r²SCAN+rVV10 run on tetragonal SnO₂ (space group P4₂/nmc) finished: average volume per atom = 11.3 Å^3/atom; vs measured: SnO2 (P42/mnm): volume 11.92 Å³/atom (diffraction)
r²SCAN run on orthorhombic Pb₃ZrTi₂O₉ (space group Pmm2), -1% biaxial strain in the (001) plane finished: maximum first-shell bond length around oxygen = 2.111 Å
r²SCAN run on Mn3Ni3SbP2 (space group P-6) finished: density of electronic states g(E) within roughly 0.2 eV on either side of the Fermi level = 0.561 states/eV per atom, spin polarisation in the vicinity of the Fermi level = -15.19 %, largest atomic spin magnetic moment = 3.374 μB
HSE run on GeSb2STe3, sheet (remark: doubtful) finished: ionization energy = 4.58 eV
HSE run on trigonal W₃SnS₇Se (space group P3m1) finished: calculated direct band gap = 1.334 eV
GGA-PBEsol run on trigonal TaNb₃Co₈ (space group P3m1), spins ferromagnetic finished: density of electronic states g(E) within roughly 0.4 eV on either side of the Fermi level = 1.454 states/eV per atom, spin polarisation in the vicinity of the Fermi level = -5.04 %, largest atomic spin magnetic moment = 0.420 μB
PET-OMat-S (machine-learned potential) run on orthorhombic NiSi (space group Pmmn) finished: average volume per atom = 11.6 Å^3/atom; vs measured: NiSi (Pnma): volume 12.15 Å³/atom (diffraction)
GGA-PBEsol run on trigonal Ca₂SbCl (space group P3m1) finished: average volume per atom = 33.1 Å^3/atom
GGA-PBE run on In₄Se₃S, 2D form (remark: doubtful) finished: ionization energy = 6.05 eV
GGA-PBEsol run on orthorhombic Ti₃Co₂NiSi₃ (space group Amm2), +1.5% uniaxial strain along [100] finished: density of electronic states g(E) within roughly 0.2 eV on either side of the Fermi level = 0.732 states/eV per atom, strain energy = 1.701 meV per atom, uniaxial tensile stress (negative in compression) = 3.164 GPa
GGA-PBEsol run on tetragonal SnCdS₂ (space group P4/mmm), +3% uniaxial strain along [100] finished: average volume per atom = 21.7 Å^3/atom
r²SCAN run on monoclinic TiMoN₂ (space group Cc), +1.5% biaxial strain in the (100) plane, other dimensions held finished: mean nearest-neighbour distance = 2.153 Å, minimum distance from N to its nearest neighbors = 2.132 Å, maximum first-shell bond length around nitrogen = 2.254 Å
GGA-PBEsol run on orthorhombic TaW (space group Cmmm), -1.5% uniaxial strain along [010] finished: density of electronic states g(E) within roughly 0.2 eV on either side of the Fermi level = 0.750 states/eV per atom, average electron speed at the Fermi level = 6.414 10⁵ m/s, strain energy = 2.731 meV per atom, uniaxial tensile stress (negative in compression) = -3.310 GPa
GGA-PBEsol run on trigonal MgZnO₂ (space group P3m1), -1% biaxial strain in the (10-10) plane finished: low-frequency dielectric constant = 16.2
GGA-PBE run on rhombohedral ZnIn₂SiO₆ (space group R-3), +2% biaxial strain in the (0001) plane finished: average volume per atom = 11.2 Å^3/atom
LAK run on tetragonal CaCdO₂ (space group P4/mmm), +3.6% biaxial strain in the (001) plane finished: lowest ω_opt(Γ) (< 0 if imaginary) = 126.3 cm-1
r²SCAN run on cubic CoCuAl (space group F-43m) finished: density of electronic states g(E) within roughly 0.2 eV on either side of the Fermi level = 1.222 states/eV per atom, average electron speed at the Fermi level = 2.632 10⁵ m/s, spin polarisation in the vicinity of the Fermi level = -67.03 %, largest atomic spin magnetic moment = 1.607 μB
r²SCANh run on zinc-blende SnC (space group F-43m) finished: calculated energy gap = 1.58 eV
SevenNet-0 (machine-learned potential) run on orthorhombic CdZnSSe (space group Pmm2), +1.6% biaxial strain in the (001) plane, other dimensions held finished: strain energy = 4.253 meV per atom, mean in-plane stress (negative in compression) = 1.658 GPa
SevenNet-l3i5 (machine-learned potential) run on Ge2ZrTiO6 (space group I4mm) finished: formation energy from the elements = -2.19 eV atom⁻¹
GGA-PBE run on SnSiC2 (space group P63mc), -1% uniaxial strain along [0001] finished: lowest ω_opt(Γ) (< 0 if imaginary) = 83.55 cm-1, average electronic part of the relative permittivity = 8.382
r²SCAN run on NiAs-type TiAs (space group P63/mmc), +1.6% biaxial strain in the (0001) plane finished: average volume per atom = 17.9 Å^3/atom
GGA-PBE run on β-pyrochlore CsOs₂O₆, +1% uniaxial strain along [001] finished: theoretical density = 7.420 g/cc, mean nearest-neighbour distance = 2.073 Å, minimum distance from Cs to its nearest neighbors = 3.191 Å, maximum first-shell bond length around cesium = 3.232 Å, strain averaged over the two transverse directions = -0.274 %
MACE-MPA-0 (machine-learned potential) run on rhombohedral Li₄PCl (space group R-3m) finished: average volume per atom = 19.3 Å^3/atom